Calculated properties

1. PbGe3Se2Te2 (No. 8): PBEsol0 volume 26.2 Å³/atom
2. MgIn2HfO6 (No. 146): HSE06 hybrid DFT lattice constant a 5.384 Å, lattice constant c 14.42 Å, density 7.272 g/cm³, mean distance to the nearest neighbour 2.068 Å, shortest distance from Mg to its first shell of neighbours 2.071 Å, longest distance from Mg to its first shell of neighbours 2.205 Å
3. BC8 Si, (111) biaxial strain, ε = +0.5%: HSE06 hybrid DFT volume 18.2 Å³/atom; vs measured: unstrained Si (Ia-3): volume 18.26 Å³/atom (diffraction)
4. Au4In7Pd (P-43m): MS-PBEl energy of formation -0.26 eV/atom